Calculated properties

[HSE12s] LaZn5Ga2(010) slab (space group Immm, orthorhombic), d_slab = 14.1 Å: calculated E_g = 0.00 eV
[optB88-vdW] BaSr8Ca4 (space group I4/m, tetragonal): calculated E_g = 0.00 eV
[HISS] K2HgSnSe4(001) slab (space group I-42m, tetragonal), d_slab = 10.4 Å: calculated E_g = 0.86 eV [experiment: bulk K2HgSnSe4 (tetragonal): band gap = 2.01 eV]
[HSEsol] CaHf4Zn5 (space group P4/mmm), (110) surface, 4.7 Å film: calculated E_g = 0.00 eV
[DFT-HSE06] LaIrRhSb2 (space group P4/nmm): calculated E_g = 0.00 eV
[HSE03] MnTeMoO6 (space group P21212, orthorhombic), freestanding sheet, 1-layer-thick film (remark: not the ground state): calculated E_g = 2.71 eV
[DFT-r2SCAN] SrYAu2Zn2 (space group P-3m1), (11-20) surface, 6.8 Å film: calculated E_g = 0.00 eV
[DFT (LDA)] LuZnSn2 (space group P4/nmm, tetragonal): calculated E_g = 0.00 eV
[DFT-HSE06] MgFe2(10-10) slab (space group P63/mmc, hexagonal), d_slab = 12.4 Å: calculated E_g = 0.00 eV
[DFT (LDA)] Sr2Cu2ZnO2S2(100) slab (space group I4/mmm, tetragonal), d_slab = 6.0 Å: calculated E_g = 0.24 eV [experiment: bulk Sr2Cu2ZnO2S2 (I4/mmm): band gap = 2.7 eV]
[BEEF-vdW] Sc3Ru2Co, (110) film, about 9 Å thick ({110} on the underlying cubic axes): calculated E_g = 0.00 eV
[HISS+SOC] Sr2SnI6 (space group C2/m, monoclinic): calculated E_g = 3.09 eV
[DFT-HSE06] CuBSSe(010) slab (space group Cc, monoclinic), d_slab = 3.6 Å: calculated E_g = 2.80 eV
[DFT-r2SCAN] Zr2Sn3S3Se7 (space group Cm, monoclinic), freestanding sheet, N = 2 layers: calculated E_g = 0.23 eV
[HISS+SOC] HfPtNiIn(110) slab (space group F-43m, cubic), d_slab = 9.0 Å: calculated E_g = 0.00 eV
[DFT-PBEsol] RbK2Bi(11-20) slab (space group P-6m2, hexagonal), d_slab = 9.3 Å: calculated E_g = 0.00 eV